First-principles data

crystal & symmetry & functional & remark & result & experimental value \\
\hline
MgZnNI & Pnma, #62 & DFT-r2SCAN & - & phonon cutoff frequency 739 cm-1; highest zone-center longitudinal optical phonon frequency 739 cm-1; phonon band centre 257 cm-1; Debye temperature θ$_{D}$ from the average phonon frequency 492 K; largest phonon DOS gap 89 cm-1; zero-point energy (ZPE) 47.7 meV per atom & - \\
AgNiPd$_{2}$O$_{6}$ & C2/m, #12 & r²SCAN+U & may be too low, without LO-TO splitting & phonon cutoff frequency 603 cm-1 & - \\
junitoite (CaZn$_{2}$Si$_{2}$O$_{7}$·H$_{2}$O) & - & DFT-r2SCAN & - & phonon cutoff frequency 3499 cm-1; highest zone-center longitudinal optical phonon frequency 3499 cm-1; phonon band centre 600 cm-1; Debye temperature θ$_{D}$ from the average phonon frequency 1152 K; largest phonon DOS gap 1762 cm-1; zero-point energy (ZPE) 111.6 meV per atom & - \\
L12 VPt$_{3}$ & - & DFT-r2SCAN & - & phonon cutoff frequency 252 cm-1; phonon band centre 143 cm-1; Debye temperature θ$_{D}$ from the average phonon frequency 274 K; largest phonon DOS gap 0 cm-1; zero-point energy (ZPE) 26.6 meV per atom; gravimetric heat capacity at constant volume (298 K) 0.150 J g⁻¹ K⁻¹ & - \\
kotulskite (PdTe) & - & DFT-r2SCAN & - & phonon cutoff frequency 176 cm-1; phonon band centre 100 cm-1; Debye temperature θ$_{D}$ from the average phonon frequency 192 K; largest phonon DOS gap 0 cm-1; zero-point energy (ZPE) 18.6 meV per atom; gravimetric heat capacity at constant volume (298 K) 0.209 J g⁻¹ K⁻¹ & Debye temperature = 213 K (NiAs-type hexagonal, single crystal, calorimetric, low-temperature specific heat) \\
SmPd2Al3 & P6/mmm & DFT-r2SCAN & - & phonon cutoff frequency 444 cm-1; phonon band centre 185 cm-1; Debye temperature θ$_{D}$ from the average phonon frequency 355 K; largest phonon DOS gap 29 cm-1; zero-point energy (ZPE) 34.4 meV per atom; gravimetric heat capacity at constant volume (298 K) 0.311 J g⁻¹ K⁻¹ & - \\
K$_{3}$Cu$_{2}$NiF$_{9}$ & P$\bar{3}$m1, #164 & r²SCAN+U & has imaginary modes; may be too low, without LO-TO splitting & phonon cutoff frequency 512 cm-1 & - \\
CaSnS$_{2}$F & P4/nmm, #129 & r²SCAN+rVV10 & - & phonon cutoff frequency 415 cm-1; phonon band centre 201 cm-1; Debye temperature θ$_{D}$ from the average phonon frequency 386 K; largest phonon DOS gap 0 cm-1; zero-point energy (ZPE) 37.5 meV per atom; gravimetric heat capacity at constant volume (298 K) 0.471 J g⁻¹ K⁻¹ & - \\
C15 HfZn$_{2}$ & Fd$\bar{3}$m, #227 & DFT-r2SCAN & - & phonon cutoff frequency 279 cm-1; phonon band centre 140 cm-1; Debye temperature θ$_{D}$ from the average phonon frequency 269 K; largest phonon DOS gap 0 cm-1; zero-point energy (ZPE) 26.1 meV per atom; gravimetric heat capacity at constant volume (298 K) 0.232 J g⁻¹ K⁻¹ & Debye temperature = 289 K (cubic Laves, MgCu2 type, calorimetric, low-temperature heat capacity) \\
Ba$_{5}$Sb$_{3}$ & P6$_{3}$/mcm, #193 & r²SCAN+rVV10 & may be too low, without LO-TO splitting & phonon cutoff frequency 135 cm-1 & - \\
K$_{2}$PtF$_{6}$ & P$\bar{3}$m1, #164 & DFT-r2SCAN & - & phonon cutoff frequency 615 cm-1; highest zone-center longitudinal optical phonon frequency 614 cm-1; phonon band centre 252 cm-1; Debye temperature θ$_{D}$ from the average phonon frequency 484 K; largest phonon DOS gap 252 cm-1; zero-point energy (ZPE) 46.9 meV per atom & - \\
ErNiSi3 & Cmmm & DFT-r2SCAN & - & phonon cutoff frequency 485 cm-1; phonon band centre 247 cm-1; Debye temperature θ$_{D}$ from the average phonon frequency 473 K; largest phonon DOS gap 24 cm-1; zero-point energy (ZPE) 45.9 meV per atom; gravimetric heat capacity at constant volume (298 K) 0.351 J g⁻¹ K⁻¹ & - \\